{"compound": "trigonal Mg2Pd3Sb", "space_group": "No. 164", "system": "biaxially strained by -1.2% in the (0001) plane", "method": "hybrid DFT (HSE06)", "calculated bandgap energy [eV]": 0.00}
{"compound": "orthorhombic MgZr3", "space_group": "No. 59", "method": "DFT (PBEsol)", "volume per atom [Å3/atom]": 21.8}
{"compound": "Sr2ZnO2Cl2", "space_group": "I4/mmm", "method": "r²SCAN-L", "calculated bandgap energy [eV]": 2.04, "expt.": "band gap = 3.66 eV (powder, 295 K, diffuse reflectance)"}
{"compound": "tetragonal SiO2", "space_group": "No. 87", "method": "r²SCAN+rVV10", "calculated bandgap energy [eV]": 7.43, "expt.": "SiO2 (quartz, P3121): band gap = 9.0 eV (approximate)"}
{"compound": "cubic MgHfF6", "space_group": "No. 225", "method": "DFT (PBEsol)", "static relative permittivity": 5.4}
{"compound": "V2ZnCu", "space_group": "P4mm", "method": "DFT (r2SCAN)", "basal-plane resistivity scaling figure of merit (ρ_0λ) [10⁻¹⁶ Ω m²]": 5.724, "ρλ along the c-axis [10⁻¹⁶ Ω m²]": 23.57}
{"compound": "rhombohedral In4Te3", "space_group": "No. 166", "system": "at the lattice parameters of Bi4Te3", "method": "DFT (PBEsol)", "electronic DOS in a window of about ±0.2 eV centered on the Fermi energy [states/eV per atom]": 0.486}
{"compound": "CsRbSb2STe3", "space_group": "P1", "method": "DFT (r2SCAN)", "average electron effective mass [m₀]": 1.03}
{"compound": "orthorhombic MoWO5", "space_group": "No. 38", "method": "DFT (r2SCAN)", "electronic DOS in a window of about ±0.2 eV centered on the Fermi energy [states/eV per atom]": 0.303}
{"compound": "tetragonal W4AlGe", "space_group": "No. 97", "method": "hybrid DFT (HSE06)", "ΔH_f [eV atom⁻¹]": 0.23}
{"compound": "monoclinic PbSbO2F", "space_group": "No. 11", "method": "DFT (PBEsol)", "ΔH_f [eV atom⁻¹]": -1.59}
{"compound": "V3WRu2", "space_group": "P4/mmm", "method": "DFT (PBEsol)", "basal-plane resistivity scaling figure of merit (ρ_0λ) [10⁻¹⁶ Ω m²]": 9.617, "ρλ along the c-axis [10⁻¹⁶ Ω m²]": 15.28, "ν_H": 0.318, "longitudinal sound velocity v_l (polycrystalline) [km s⁻¹]": 6.175, "speed of sound (shear waves, polycrystal) [km s⁻¹]": 3.188, "θ_D^el [K]": 446.4}
{"compound": "orthorhombic SrMgS4", "space_group": "No. 23", "method": "MACE-MPA-0 (machine-learned potential)", "ΔH_f [eV atom⁻¹]": -1.05}
{"compound": "trigonal RbKSeS", "space_group": "No. 156", "method": "WC", "average electron effective mass [m₀]": 0.36}
{"compound": "rhombohedral CsGaC2S6", "space_group": "No. 148", "method": "TASK", "remark": "doubtful", "average electron effective mass [m₀]": 0.68}
{"compound": "orthorhombic Ca2ThS4", "space_group": "No. 65", "system": "-1.5% strain applied along the [001] axis", "method": "DFT (r2SCAN)", "total energy per atom referenced to zero strain [meV/atom]": 1.817, "applied uniaxial stress (σ > 0 for tension) [GPa]": -1.411}